DFT (PBEsol) predicts that wurtzite AlP (P6$_3$mc) (at 0.5 GPa) has a theoretical band gap of 1.82 eV. In the lab, AlP (zincblende, F-43m) at ambient pressure shows a band gap of 2.45 eV (298 K, indirect). DFT (PBEsol) gives a sheet of NbWSe3S (+3.2% biaxial strain in its plane) a theoretical band gap of 0.00 eV. HSE06@PBE predicts that ordered GaTe$_{0.5}$Se$_{0.5}$ (R3m) (at 2 GPa) has a theoretical band gap of 0.64 eV. When GaTe0.5Se0.5 (alloy, monoclinic, C2/m) is measured, the band gap is 1.8 eV (nanostructure, photoluminescence). DFT (PBEsol) gives BaZrAl$_6$ (P4/mmm) a theoretical band gap of 0.00 eV.